| Compound | Space group | lab value | Method | Remark | Result |
|---|---|---|---|---|---|
| CaPbS2 | I41/amd | - | r2SCAN+rVV10 | - | ρ_calc 5.24 g/cm^3; ΔE vs. competing phases 19 meV atom⁻¹; atomisation energy per atom 4.43 eV atom⁻¹ |
| Nd12Pt7In | I4/mcm | - | DFT (r2SCAN) | 4f levels left out | theoretical band gap 0.0 eV |
| Cs3Ga2AlTe6 | I-4m2 | - | r2SCAN+rVV10 | - | mean atomic volume 36 Å³/atom |
| titania | C2/m | TiO2 (P42/mnm): volume 10.41 Å³/atom (diffraction) | DFT (r2SCAN) | - | mean atomic volume 13 Å³/atom |